Calculated properties

trinickel tetraselenide (space group Fd-3m), ε_biax = +0.5% in the (001) plane; r2SCAN; density of states within about 0.4 eV of the Fermi energy: 0.607 states/eV per atom; strain energy Es: 0.441 meV/atom; ⟨σ∥⟩ (tension positive): 0.776 GPa
rubidium cobalt trifluoride (space group P4/mmm); optB86b-vdW; density of states within about 0.4 eV of the Fermi energy: 0.717 states/eV per atom; largest local magnetic moment (spin contribution): 2.646 Bohr magnetons [observed: RbCoF3 (phase not stated): ordered moment = 3 μB (for Co, 4.2 K)]
Ru2CuAl6 (space group C2/c), uniaxial strain ∥ [010]: -1.5%; OFR2; density of states within about 0.4 eV of the Fermi energy: 0.471 states/eV per atom
vanadium(IV) oxide (space group P21/c); PBEsol; density of states within about 0.4 eV of the Fermi energy: 0.428 states/eV per atom; spin polarization near the Fermi level: 84.11 %; largest local magnetic moment (spin contribution): 1.030 Bohr magnetons
ZrPt5Co2 (space group I4/mmm), FM; HSE06; density of states within about 0.4 eV of the Fermi energy: 0.340 states/eV per atom; spin polarization near the Fermi level: -6.30 %; largest local magnetic moment (spin contribution): 2.487 Bohr magnetons
In5GaN3As3 (space group P3m1), at 10 GPa; SCAN; density of states within about 0.4 eV of the Fermi energy: 0.262 states/eV per atom
1T-chromium disulfide; r2SCAN+rVV10; density of states within about 0.4 eV of the Fermi energy: 0.517 states/eV per atom; spin polarization near the Fermi level: 71.71 %; largest local magnetic moment (spin contribution): 2.647 Bohr magnetons
Cr4AlN3 (space group P63/mmc); BLYP; density of states within about 0.4 eV of the Fermi energy: 0.718 states/eV per atom; spin polarization near the Fermi level: 51.99 %; largest local magnetic moment (spin contribution): 2.469 Bohr magnetons
WNb3S7Te (space group Pm), at 3 GPa; LDA; density of states within about 0.4 eV of the Fermi energy: 0.610 states/eV per atom
Sr2YScAu4Zn4 (space group C2/m); PBEsol; density of states within about 0.4 eV of the Fermi energy: 0.675 states/eV per atom
Nb3Ru5Ni4 (space group Pmmm), -3% biaxial (100) strain at constant perpendicular cell length; PBEsol; density of states within about 0.4 eV of the Fermi energy: 0.775 states/eV per atom; strain energy Es: 48.36 meV/atom; ⟨σ∥⟩ (tension positive): -21.09 GPa
VCo2Al (space group P4/mmm); r2SCAN; density of states within about 0.4 eV of the Fermi energy: 0.518 states/eV per atom; spin polarization near the Fermi level: 88.20 %; largest local magnetic moment (spin contribution): 1.039 Bohr magnetons [observed: VCo2Al (Fm-3m): ordered moment = 0.92 μB (for Co)]
BaLuP2O8 (space group P-3m1); HSE03+SOC; density of states within about 0.4 eV of the Fermi energy: 0.695 states/eV per atom
CrTa4NbB6 (space group P2/m), constrained to the CrTa4NbC6 lattice; r2SCAN; density of states within about 0.4 eV of the Fermi energy: 0.253 states/eV per atom; G_VRH: 194.7 GPa; isotropic Young's modulus in the Voigt–Reuss–Hill (VRH) scheme: 486.3 GPa; Poisson's ratio (Voigt–Reuss–Hill average): 0.249; longitudinal sound velocity vl (polycrystalline): 7.006 km s⁻¹; aggregate shear-wave velocity VS: 4.053 km s⁻¹
ScCrO4 (space group Cmcm); r2SCAN; density of states within about 0.4 eV of the Fermi energy: 0.377 states/eV per atom; spin polarization near the Fermi level: 100 %; largest local magnetic moment (spin contribution): 1.038 Bohr magnetons; relative energy E_rel (reference: I41/amd structure): 28.73 meV/atom
ZrNiGe (space group Pnma), uniaxial strain ∥ [100]: +2%; PBEsol; density of states within about 0.4 eV of the Fermi energy: 0.471 states/eV per atom; strain energy Es: 3.838 meV/atom; uniaxial stress (tension positive): 4.075 GPa
VHf3S4Te4 (space group P3m1); rVV10; density of states within about 0.4 eV of the Fermi energy: 0.417 states/eV per atom; spin polarization near the Fermi level: 35.42 %; largest local magnetic moment (spin contribution): 1.385 Bohr magnetons
RuSi2 (space group Pnnm), constrained to the CoSi2 lattice; N12 (remark: doubtful: it relaxed to a cell whose proportions differ from the given one's by over 8%); density of states within about 0.4 eV of the Fermi energy: 0.253 states/eV per atom
VPt2SSe5 (space group P3m1), spins alternating (0001) planes; rVV10; density of states within about 0.4 eV of the Fermi energy: 0.427 states/eV per atom; largest local magnetic moment (spin contribution): 1.467 Bohr magnetons; relative energy vs. FM start: -0.29 meV per V atom
Ni12AlP3 (space group P4/mmm), at 12 GPa; r2SCAN+rVV10; density of states within about 0.4 eV of the Fermi energy: 0.674 states/eV per atom
TaTi4S6Se4 (space group P3m1); HSE06; density of states within about 0.4 eV of the Fermi energy: 0.223 states/eV per atom
NbTa3Co7Cu (space group P3m1), +4.5% shear strain between [1-100] and [0001]; MGGAC; density of states within about 0.4 eV of the Fermi energy: 0.920 states/eV per atom; spin polarization near the Fermi level: 14.74 %; largest local magnetic moment (spin contribution): 1.566 Bohr magnetons
TaNb2Si6 (space group I212121), I212121 site ordering, fraction of unlike pairs = 33%; r2SCAN; density of states within about 0.4 eV of the Fermi energy: 0.296 states/eV per atom; energy relative to the ordered C222 structure: 0.070 meV/atom
Pt5Zn3 (space group Pbam), constrained to the Pt5Al3 lattice; r2SCAN; density of states within about 0.4 eV of the Fermi energy: 0.493 states/eV per atom; G_VRH: 69.25 GPa; isotropic Young's modulus in the Voigt–Reuss–Hill (VRH) scheme: 187.2 GPa; Poisson's ratio (Voigt–Reuss–Hill average): 0.352; longitudinal sound velocity vl (polycrystalline): 4.254 km s⁻¹; aggregate shear-wave velocity VS: 2.034 km s⁻¹